zinc-blende NbN (space group F-43m) was studied in DFT-r2SCAN, where its V/N equals 13 Å^3/atom. Experiment gives NbN (Fm-3m) a volume of 10.50 Å³/atom (diffraction).